Mo4AlS8 (F-43m), +1.5% biaxial strain in the (001) plane
functional: DFT (PBE)
net spin moment: 0.0 Bohr magnetons per atom

TaVO4 (Cmmm)
functional: DFT (PBEsol)
enthalpy of formation: -2.6 eV atom⁻¹

Hf2ZrSiO8 (Amm2, no. 38)
functional: DFT (PBE)
ρ: 7.417 g/cm³
average nearest-neighbor distance ⟨d_NN⟩: 1.918 Å
a: 3.718 Å
lattice constant b: 6.567 Å
c: 11.08 Å
⟨d_NN⟩ (Si site, 4-fold coordination): 1.829 Å

Mo3WS8 (Imm2, no. 44)
functional: GFN1-xTB (tight binding)
remark: doubtful: it relaxed to a cell whose proportions differ from the given one's by over 8%
minimum optical phonon frequency ω_min at the Γ point (imaginary modes negative): 21.58 cm-1

body-centered cubic vanadium
functional: revPBE
B_0: 174 GPa
measured: bulk modulus 161.9 GPa (298 K)

Cs2InScH6 (Fm-3m, no. 225)
functional: MACE-MPA-0 (machine-learned potential)
remark: without LO-TO splitting
maximum zone-center phonon frequency (no LO-TO splitting): 1147 cm-1

Ce2Ru3Pt3B4 (P6/mmm, no. 191), ε_[0001] = +1.5%, uniaxial
functional: DFT (PBEsol)
mean transverse strain ε_trans: -0.684 %

SrAl4 (I4/mmm, no. 139)
functional: SevenNet-l3i5 (machine-learned potential)
average volume per atom: 22 Å³ per atom

Cd2HfSnO6 (R3)
functional: DFT (PBE)
average electron effective mass: 0.25 m₀

Cd2SSe (Pmc21, no. 26), Pmc21 chemical order, 25% hetero-pairs
functional: SCAN
calculated band gap E_g: 1.0 eV

Sn2Cd2Se3Te (Pmmm), +0.75% biaxial strain in the (001) plane
functional: DFT (PBE)
D(E) averaged from about 0.2 eV below to about 0.2 eV above E_F: 0.189 states/eV per atom
strain-induced change in total energy: 0.728 meV atom⁻¹
average in-plane stress (tensile positive): 0.626 GPa

cubic chromium nitride
functional: DFT (PBEsol)
remark: not the ground state; without LO-TO splitting
maximum zone-center phonon frequency (no LO-TO splitting): 289 cm-1
measured: CrN (Fm-3m): highest zone-centre phonon 403 cm⁻¹ (film, 300 K, far-infrared ellipsometry)